First-principles data

cubic ordered Ba0.5Sr0.5Mg(110) surface (No. 225), outermost layer BaSrMg2, subsurface BaSrMg2 by r2SCAN -> work function 2.6 eV
orthorhombic CrFeCoGe(010) surface (No. 44), outermost layer CrFeCoGe, subsurface CrFeCoGe by r2SCAN -> work function 4.8 eV
rhombohedral Sr2Rh3Ir(01-12) surface (No. 166), outermost layer a half-occupied layer of Rh, subsurface Sr by r2SCAN -> work function 3.2 eV
SnNbSe2 (P63/mmc), (0001) surface, ending in Se over Nb by r2SCAN -> work function 5.6 eV
triclinic CaNbO4(001) surface (No. 2), outermost layer 2 O, subsurface Ca by r2SCAN -> work function 7.8 eV
hexagonal DyAgPb(10-10) surface (No. 186), outermost layer a half-occupied layer of Dy, subsurface AgPb by r2SCAN -> work function 2.7 eV
hexagonal Ti2PtAuAl2(0001) surface (No. 187), outermost layer AuAl, subsurface Ti by r2SCAN -> work function 4.8 eV
La2RhGa (P21/m), (10-1) surface, ending in 2 La over Rh by r2SCAN -> work function 2.5 eV
Ni3Sn-type lanthanum trialuminide(0001) surface (No. 194), outermost layer LaAl3, subsurface LaAl3 by r2SCAN -> work function 3.4 eV
orthorhombic AgAu3Zn2(110) surface (No. 65), outermost layer Au, subsurface Zn, Au and Zn by r2SCAN -> work function 4.9 eV
Pd3Pb2Se2 (R-3m), (0001) surface, ending in half a plane of Pb over Se by r2SCAN -> work function 4.5 eV
hexagonal TiFe6Ge6(0001) surface (No. 191), outermost layer 2 Ge, subsurface Ge by r2SCAN -> work function 5.0 eV
monoclinic Cu2GeSe3 (copper germanium selenide) (No. 9), (110) slab, outermost layer Cu, subsurface Se and Cu by r2SCAN -> work function 4.0 eV
Nb3In (Pm-3n), (100) surface, ending in half a plane of Nb over Nb2In by r2SCAN -> work function 3.9 eV
monoclinic InTe5(001) surface (No. 8), outermost layer a half-occupied layer of Te, subsurface Te and In by r2SCAN+rVV10 -> work function 4.7 eV
B2 FeCo (Pm-3m), (111) surface, ending in Co over Fe by r2SCAN -> work function 4.2 eV
rhombohedral Sc4IrCu2Al(10-11) surface (No. 166), outermost layer Al, subsurface Sc by r2SCAN -> work function 3.9 eV
Nb (niobium), (211) slab, outermost layer Nb, subsurface Nb by r2SCAN -> work function 3.8 eV [experiment: work function 4.45 eV ((211) face)]
orthorhombic ScMnFe(101) surface (No. 74), outermost layer Sc, subsurface Mn by r2SCAN -> work function 3.7 eV
cubic HfB12 (hafnium dodecaboride) (No. 225), (111) slab, outermost layer 6 B, subsurface 3 B by r2SCAN -> work function 6.2 eV
tetragonal LaCoGe3(001) surface (No. 107), outermost layer Ge, subsurface La by r2SCAN -> work function 4.5 eV
orthorhombic Sc2Mo3Si4(100) surface (No. 62), outermost layer Mo3Si2, subsurface Si by r2SCAN -> work function 4.5 eV
hexagonal ErPtIn(11-21) surface (No. 189), outermost layer 2 Pt, subsurface 2 Er by r2SCAN -> work function 3.8 eV
Ti (Fmmm), (001) surface, ending in Ti over Ti by r2SCAN -> work function 4.1 eV [experiment: Ti (P63/mmc): work function 4.33 eV]